Computed values

PET-OMat-S (machine-learned potential) predicts that Zn2BeS2Se (P3m1, #156) has a K_0 of 69 GPa.
PBEsol gives antifluorite K2Se a theoretical band gap of 2.10 eV.
PET-OMAD-S (machine-learned potential) gives ZnTl2Y3 (P-3m1, #164) a volume per atom of 24.7 Å³/atom.
LDA predicts that TaC (P-6m2, #187) (at the lattice parameters of WC) has a near-Fermi-level density of states (DOS, window half-width ≈ 0.2 eV) of 0.678 states/eV per atom and a mean carrier speed at the Fermi energy of 4.352 10⁵ m/s.
PET-OMAD-S (machine-learned potential) predicts that W2Mo (I4/mmm, #139) (at the lattice parameters of NbW2) has a K_0 of 242 GPa.
PBEsol predicts that GaAl3As4 (P-43m) has a VRH Poisson's ratio of 0.264, a calculated Vickers hardness (empirical relation) of 6.047 GPa, a v_L (polycrystal) of 5.526 km s⁻¹, an aggregate shear-wave velocity V_S of 3.131 km s⁻¹ and a Debye temperature from elastic constants of 365.1 K.
PET-OMat-S (machine-learned potential) predicts that CaPd2As2 (I4/mmm) has a volume per atom of 19.5 Å³/atom.
PET-OMat-S+D3(BJ) (machine-learned potential) gives InP a volume per atom of 25.6 Å³/atom. As measured, InP (F-43m) has a volume of 25.41 Å³/atom (diffraction).
MACE-MPA-0 (machine-learned potential) gives Ta2TiC3 (I4/mmm) a volume per atom of 10.8 Å³/atom.
PBEsol predicts that NaCsF2 (P4/mmm, #123) has a volume per atom of 21.6 Å³/atom.
PBEsol on HSE06 bands with spin–orbit coupling predicts that rock-salt SrTe (Fm-3m) (+2.4% biaxial strain in the (110) plane) has a 300 K electron mobility averaged over x, y and z of 62.37 cm²/(V s), an electron mobility at room temperature averaged over directions in the strained plane of 61.28 cm²/(V s), an electron mobility μ_⊥ (perpendicular to the strained plane, T = 300 K) of 64.56 cm²/(V s), a hole mobility at room temperature averaged over x, y and z of 55.69 cm²/(V s), a mean μ_p within the strained plane at room temperature of 45.01 cm²/(V s) and a mobility of holes along the normal to the strained plane at room temperature of 77.06 cm²/(V s).
PBEsol gives cubic BAs (under uniaxial strain of +3.6% in the [111] direction, other dimensions fixed) an average distance from each atom to its closest neighbor of 2.082 Å, a shortest bond length from B to its first coordination sphere of 2.082 Å and a d_max from B to its first coordination shell of 2.129 Å.
PBEsol on HSE06 bands with spin–orbit coupling predicts that BN (F-43m, #216) (uniaxial [110] strain of -1%) has a 300 K electron mobility averaged over x, y and z of 1234 cm²/(V s), an electron mobility μ_e in the loading direction at room temperature of 1115 cm²/(V s), an average electron mobility perpendicular to the stress at room temperature of 1293 cm²/(V s), a hole mobility at room temperature averaged over x, y and z of 502.9 cm²/(V s), a hole mobility along the stress direction at room temperature of 824.9 cm²/(V s) and an average hole mobility perpendicular to the stress at room temperature of 341.9 cm²/(V s). Experiment gives BN (cubic, F-43m) a hole mobility of 500 cm²/(V s) (300 K, p-type, acceptor concentration 5e18 cm-3). Experiment gives BN (zincblende, F-43m) an electron mobility of 200 cm²/(V s) (n-type, highest achieved, donor density 6e16 cm-3).
GW (G0W0@PBE) predicts that zinc-blende ZnS ((001)-plane biaxial strain: -1.5%) has a theoretical band gap of 3.40 eV. Measurements on unstrained ZnS (sphalerite, F-43m) find a band gap of 3.6 eV.
optB88-vdW predicts that body-centered cubic Li ((001)-plane biaxial strain: -1.5%) has a ρλ figure of merit for basal-plane transport of 9.334 10⁻¹⁶ Ω m², a ρ_0 × λ (∥ c) of 9.365 10⁻¹⁶ Ω m², a total energy per atom referenced to zero strain of -0.111 meV per atom and an average in-plane stress (tensile positive) of -0.070 GPa.
rSCAN gives rock-salt LaP (Fm-3m) (at 6 GPa) a near-Fermi-level density of states (DOS, window half-width ≈ 0.2 eV) of 0.067 states/eV per atom.
optB88-vdW gives GaYN2 (P-4m2, #115) (pressurized to 5 GPa) a theoretical band gap of 0.46 eV.
GW (G0W0@PBEsol) gives Ti2Pt2GeSi (P-4m2) (+2.25% shear strain between [001] and [110]) a theoretical band gap of 1.16 eV.
MACE-MPA-0 (machine-learned potential) gives Nb2Ti (P-3m1, #164) (at the lattice parameters of TiW2) a K_0 of 249 GPa.
PW91 gives Ti2InB (P63/mmc) (remark: doubtful: it includes the strain energy of another functional's geometry) a heat of formation of -0.40 eV atom⁻¹.
PBEsol predicts that InAlN2 (R-3m, #166) has a ρ of 6.763 g cm⁻³, an average distance from each atom to its closest neighbor of 2.155 Å, a lattice constant a of 3.075 Å, a c-axis lattice parameter of 30.55 Å and a ⟨d_NN⟩ (Al site, 6-fold coordination) of 2.103 Å.
PBEsol gives NbHfSi (P3m1, #156) a K_0 of 135 GPa.
PBEsol gives Al2InP2As (I-4m2, #119) (at the lattice parameters of GaAl2P2As) an average distance from each atom to its closest neighbor of 2.359 Å and a ⟨d_NN⟩ (In site, 4-fold coordination) of 2.467 Å.
PBEsol gives CaF2 (Fm-3m, #225) (pressurized to 4 GPa) a modulus of rigidity (Hill average) of 46.03 GPa, an aggregate Young's modulus Y (VRH) of 120.4 GPa, an elastic stiffness coefficient c11 of 188.2 GPa, an elastic stiffness coefficient c12 of 62.98 GPa and an elastic stiffness coefficient c44 of 37.40 GPa. Experimentally, CaF2 (Fm-3m) at ambient pressure has a shear modulus of 43.1 GPa (273.1 K, Hill average of single-crystal constants), a Young's modulus of 110 GPa, a C11 of 164 GPa (single crystal, 300 K), a C12 of 43.98 GPa (single crystal, 298 K) and a C44 of 33.92 GPa (single crystal).